divanadium pentoxide (space group #62), tin incorporated on the vanadium sublattice | r²SCAN+rVV10, against HSE06's band edges | defect's donor level, below the conduction-band bottom: 1.94 eV | defect's acceptor level, above the valence-band top: 2.53 eV | defect's deepest level, from the nearer band edge: 1.62 eV
La2(CN2)3 (space group C2/m) | r²SCAN+rVV10 | density: 4.06 g/cm³ | energy above competing phases: -321 meV/atom | cohesive energy: 6.44 eV/atom
K2PdS2 (space group #71) | r²SCAN+rVV10 | formation energy: -1.08 eV/atom
double perovskite La2MgGeO6, oxygen-site vacancy | r²SCAN, against HSE06's band edges | O vacancy's donor level below the conduction-band bottom: 2.66 eV | defect's deepest level, from the nearer band edge: 2.66 eV | defect's acceptor level, above the valence-band top: 5.37 eV
Sr6ZrO8 (space group #225), gap: HSE06 | the Bethe-Salpeter equation (on r²SCAN's bands) | binding energy of the lowest singlet exciton by the Bethe-Salpeter equation: 0.781 eV | height of the first bright exciton above the lowest singlet: 40 meV | separation of the lowest singlet from the first that isn't dark: 40 meV | total oscillator strength of the first bright exciton: 2.10 per nm³ | best-polarised oscillator strength of the first bright exciton: 2.1 per nm³ | height of the lowest singlet exciton above the lowest triplet: 97.8 meV
IrSn3S (space group C2/c) | HSE06 | calculated least direct gap: 0.51 eV | calculated band gap with spin-orbit coupling: 0.52 eV
YV3O9 (space group #15) | HSE06 | calculated band gap: 4.39 eV
CoPd (space group Cmcm) | r2SCAN | net magnetic moment: 1.20 μB/atom; vs experiment: CoPd (alloy, Fm-3m): saturation moment per atom = 1.165 μB (magnetic induction)
Ba8Sr7Bi8MgIn8O48 (space group P1), (010) surface | r2SCAN (remark: may be polar) | surface energy: 1.09 J/m2
K3Cu2Br6 (space group #139) | r2SCAN | largest atomic moment: 0.09 μB | magnetisation: 0.01 T | size of the spin polarisation at Fermi level: 9 %
CaIr2O6 (space group #162), neutral oxygen-site vacancy, at the O-rich extreme | r2SCAN | formation energy: 3.00 eV
PtV2S7 (space group #12) | r²SCAN+D4 | volume: 18.3 Å³/atom
CuGePSe (space group R3m) | r²SCAN+rVV10 | shear modulus: 34 GPa | Young's modulus: 90 GPa
Fe2Co5 (space group C2/m) | r2SCAN | root-mean-square Fermi velocity: 5.56 10⁵ m/s | plasma frequency along a: 6.97 eV | plasma frequency along b: 7.24 eV | plasma frequency along c: 7.10 eV
Hf4PbC3 (space group #194) | r2SCAN | shear modulus: 120 GPa | Young's modulus: 293 GPa
LaPd3Pt2(130) surface (space group #65) | LDA | surface energy: 1.82 J/m2
TaCuAl (space group #38) | r2SCAN | net magnetic moment: 0.00 μB/atom
LiAlTeSe (space group #33) | HSE06+D3 | calculated least direct gap: 3.72 eV | calculated band gap with spin-orbit coupling: 3.38 eV | density: 4.00 g/cm³ | energy above competing phases: 7 meV/atom
CsCl-type PdIn | PBEsol | volume: 17.1 Å³/atom
Sn3Te4 (space group #166) | r²SCANh | formation energy: -0.22 eV/atom
GdClF2 (space group #63) | an estimate of Ce³⁺'s light (r²SCAN+U ΔSCF and a learned potential's force constants, scaled to measurement) | estimated energy of Ce³⁺'s 5d-4f emission: 4.32 eV
Ba4SnS5 (space group #166) | r²SCAN+rVV10 | volume: 31.0 Å³/atom
Mg3BiSb (space group P3m1), (11-20) surface | r2SCAN (remark: on (11−20), next to Mg and Sb) | barrier to splitting adsorbed H2 in r2SCAN: 0.86 eV | barrier to splitting gaseous H2 in r2SCAN: 0.704 eV | energy of H2's fragments side by side in r2SCAN: 0.29 eV | transition-state energy for splitting H2 in r2SCAN: 0.70 eV
quadruple perovskite calcium copper ruthenate | r2SCAN | net magnetic moment: 0.25 μB/atom
ν-dysprosium orthoborate, calcium in an interstitial position | the study of a defect (r²SCAN, against HSE06's band edges) | defect's formation energy in mid-gap, under the growth that favours it: 2.43 eV | interstitial's formation energy in mid-gap, from its element: 0.17 eV
Ba8Sr23CdO32 (space group P4/mmm), no spin | PBE0 | density: 5.36 g/cm³
Ba3LaS4(111) surface (space group #13) | r²SCAN+rVV10 | work function: 1.72 eV
Hg2CdSe2S (space group Cmc21) | r²SCAN+rVV10 | elongation of the equilibrium shape: 1.47 | flatness of the equilibrium shape: 1.137 | share of the equilibrium shape on its main form of face: 30 % | mean surface energy of the equilibrium shape: 0.36 J/m² | formation energy of a 5 nm particle: -0.309 eV per atom | sphericity of the equilibrium shape: 0.90
Fe10OF19 (space group #38) | r²SCAN+U | largest atomic moment: 3.95 μB | magnetisation: 0.03 T | lead of parallel spins over the best other order: -37 meV per magnetic atom
TiNbAlC (space group #164) | r2SCAN | share of the equilibrium shape on {0001}: 17.6 %
Y2Mn2O7 (space group Fd-3m), neutral O vacancy | r2SCAN | change of the net moment by a vacancy: 2 μB
ScHfBi (space group #139), spin-restricted | r²SCAN+rVV10 | volume: 23.5 Å³/atom